Calculated properties

| crystal | symmetry | system | theory | volume per atom [Å³ per atom] | expt. |
|---|---|---|---|---|---|
| tetragonal rubidium manganese iodide (Rb2MnI4) | I4/mmm | - | DFT (PBEsol) | 40.9 | - |
| tetragonal Nb-Re compound NbRe4 | I4/mmm | - | SevenNet-0 (machine-learned potential) | 15.7 | - |
| trigonal Ga4Al2NSb5 | P3m1 | - | DFT (r2SCAN) | 26.2 | - |
| monoclinic Ga3PAsSb | Cm | - | DFT (r2SCAN) | 23.7 | - |
| Heusler FeCo2Ga | - | +0.75% uniaxial strain along [111] | hybrid DFT (HSE06) | 12.3 | unstrained FeCo2Ga (Fm-3m): volume 11.80 Å³/atom (diffraction) |
| orthorhombic strontium tin selenide (Sr3SnSe4) | Cmmm | - | TM | 29.6 | - |
| hexagonal lutetium silver oxide (LuAgO2) | P6_3/mmc | - | optB88-vdW+U | 15.8 | - |
| rhombohedral In3GaSe3S | R3m | at 3 GPa | PET-OMat-S+D3(BJ) (machine-learned potential) | 25.2 | - |
| Ca3NBi | P63/mmc | - | hybrid DFT (HSE06) | 25.1 | Ca3NBi (Pm-3m): volume 23.36 Å³/atom (diffraction) |
| tetragonal Na2MnGeS4 | I-4 | - | DFT (PBEsol) | 22.8 | - |
| MgHfIrZn | F-43m | - | DFT (r2SCAN) | 16.5 | - |
| BaAlSnH | P3m1 | - | DFT (r2SCAN) | 24.5 | - |
| cubic lead aluminum tantalum oxide (Pb2AlTaO6) | Fm-3m | -2% biaxial strain in the (001) plane | WC | 11.8 | - |
| HgZn4Se2Te3 | R3m | - | hybrid DFT (HSE06) | 27.8 | - |
| trigonal lithium barium calcium antimonide (Li2BaCaSb2) | P-3m1 | - | vdW-DF3-opt2 | 27.3 | - |
| Tl2Ga3P3S3 | Pm | - | DFT (r2SCAN) | 23.7 | - |
| cubic Mo-Ni compound MoNi3 | Pm-3n | - | r²SCAN+rVV10 | 11.6 | MoNi3 (Pmmn): volume 11.90 Å³/atom (diffraction) |
| rhombohedral barium strontium iodide (BaSrI4) | R-3m | - | vdW-DF3-opt1 | 43.3 | - |
| Ga2AlAsSb2 | I-4m2 | -3% uniaxial strain along [110] | DFT-LDA | 20.7 | - |
| orthorhombic Ta-Pt compound TaPt | Pmma | - | hybrid DFT (HSE06) | 16.1 | - |
| rhombohedral Sn2GeSi7 | R3m | - | DFT (r2SCAN) | 23.1 | - |
| orthorhombic GaAlIn2PAs3 | Pmm2 | - | DFT (PBEsol) | 24.6 | - |
| rhombohedral Ta-V compound Ta5V2 | R-3m | - | DFT (PBEsol) | 16.4 | - |
| cubic Sc-Ru-Al compound Sc2RuAl | Fm-3m | - | DFT (r2SCAN) | 17.8 | - |